Computed values

With HLE17, we obtain for CoBi2O6 (P-31m) a total magnetic moment per atom of 0.3 μB/atom.
Calculations on NbAgCo4 (F-43m) with r2SCAN (remark: doubtful) yield a total magnetic moment per atom of 1.0 μB/atom.
With MVS, we obtain for SrIrRhO6 (P312) a total magnetic moment per atom of 0.2 μB/atom.
With PBEsol+U, we obtain for Cu2CrGaO4 (C2/m) a total magnetic moment per atom of 0.0 μB/atom.
With PBEsol, we obtain for MnFeNiGa (Imm2) a total magnetic moment per atom of 1.0 μB/atom. Experiment gives MnFeNiGa (F-43m) a saturation moment per atom of 0.8625 μB (5 K, SQUID magnetometry).
With r2SCAN, we obtain for Co3Ni (P-6m2) a total magnetic moment per atom of 1.5 μB/atom.
Calculations on MnTe (Cmc21) with B3PW91 yield a total magnetic moment per atom of 0.0 μB/atom.
Calculations on Ruddlesden-Popper Sr3Fe2O6 (I4/mmm) with HISS (remark: not the ground state) yield a total magnetic moment per atom of 0.9 μB/atom.
With PBEsol, we obtain for FrOsF6 (R-3m) (+1% biaxial strain in the (10-10) plane) a total magnetic moment per atom of 0.4 μB/atom.
Calculations on MoWAu10 (C2/m) with r2SCAN yield a total magnetic moment per atom of 0.1 μB/atom.
With HISS, we obtain for CoPdNi2 (R3m) (remark: doubtful: the cell isn't fully relaxed) a total magnetic moment per atom of 1.0 μB/atom.
Calculations on MnCo5Pt2 (I4/mmm) with r2SCAN yield a total magnetic moment per atom of 1.8 μB/atom.
Calculations on FeCd2Ag (P4/mmm) (+1% biaxial strain in the (001) plane) with HSE12s yield a total magnetic moment per atom of 0.8 μB/atom.
With HSE06, we obtain for Sc3Co2PdAg3Zn3 (Imm2) a total magnetic moment per atom of 0.3 μB/atom.
With HLE17, we obtain for FeGeO3 (Pmma) (on the lattice of CuGeO3) a total magnetic moment per atom of 0.8 μB/atom.
Calculations on Au2MnZrSe4 (Fmm2) with PBEsol yield a total magnetic moment per atom of 0.0 μB/atom.